ordered Mg₀.₂₅Zn₀.₇₅S (space group P-43m, no. 215) | HSE06 | computed electronic band gap: 3.58 eV; vs observed: Mg0.25Zn0.75S (alloy, P63mc): band gap 3.95 eV (film, 300 K, optical transmission)
MoIn₂Ra₃O₉ (space group P-3m1, no. 164) | HSE06 | computed electronic band gap: 3.02 eV
Sn₂Pt₄LaCa (space group P-6m2, no. 187) | r²SCAN | computed electronic band gap: 0.00 eV
CaNa₅Br₇ (space group Cmcm, no. 63) | HSE06 | computed electronic band gap: 5.34 eV
Sn₃PdLa₂ (space group Cm, no. 8) | r²SCAN | computed electronic band gap: 0.00 eV
RhCoTi₂As₂ (space group Pm, no. 6) | HSE06 | computed electronic band gap: 1.31 eV
LaMgCd2 (space group Fm-3m) | r²SCAN | computed electronic band gap: 0.00 eV
double perovskite In₂MnNiO₆ | HSE06 | computed electronic band gap: 2.74 eV
Mn₂LiF₆ (space group C2, no. 5) | r2SCAN+U | computed electronic band gap: 1.04 eV
IrAlNiO₆ (space group P-31c, no. 163) | HSE06 | computed electronic band gap: 0.00 eV
Hf3ZrCu2 (space group P4mm) | r²SCAN | computed electronic band gap: 0.00 eV
Ca₄P₂Se (space group Fd-3m, no. 227) | HSE06 | computed electronic band gap: 2.00 eV
Cd₂Na₄Si₃O₁₀ (space group C2/c, no. 15) | HSE06 | computed electronic band gap: 4.47 eV
Pu₂HgO₂ (space group I4/mmm, no. 139) | r²SCAN | computed electronic band gap: 0.00 eV
Na3Ce2MgS6 (space group C2/m) | HSE06 | computed electronic band gap: 0.13 eV
Ca8GaSn2 (space group C2/m) | r²SCAN | computed electronic band gap: 0.00 eV